compound	space group	expt.	method	result
wurtzite indium arsenide	-	InAs (F-43m): shear modulus 29.5 GPa (isotropic average of measured elastic constants), Young's modulus 74 GPa	GFN1-xTB (tight binding)	Voigt–Reuss–Hill shear modulus 14.65 GPa; VRH Young's modulus 40.25 GPa; elastic constant C11 73.61 GPa; elastic constant C12 44.41 GPa; elastic constant C13 37.87 GPa; elastic constant C33 90.74 GPa
rock-salt lead telluride	-	shear modulus 21.1 GPa (300 K, from measured sound speeds, ultrasonic pulse-echo), Young's modulus 58 GPa, C11 105.3 GPa (rock salt, 300 K), C12 7.68 GPa (rock salt, single crystal), C44 13.43 GPa (single crystal, 303.2 K)	r2SCAN+rVV10	Voigt–Reuss–Hill shear modulus 27.74 GPa; VRH Young's modulus 69.14 GPa; elastic constant C11 126.0 GPa; elastic constant C12 5.08 GPa; elastic constant C44 15.46 GPa
InAlO3	R32	-	DFT (r2SCAN)	Voigt–Reuss–Hill shear modulus 96.54 GPa; VRH Young's modulus 251.6 GPa; elastic constant C11 376.1 GPa; elastic constant C12 178.7 GPa; elastic constant C13 125.9 GPa
trigonal GeSSe	P3m1, #156	-	PBE+D3(BJ)	Voigt–Reuss–Hill shear modulus 22.00 GPa; VRH Young's modulus 55.82 GPa; elastic constant C11 125.4 GPa; elastic constant C12 44.77 GPa; elastic constant C13 17.45 GPa; elastic constant C33 34.45 GPa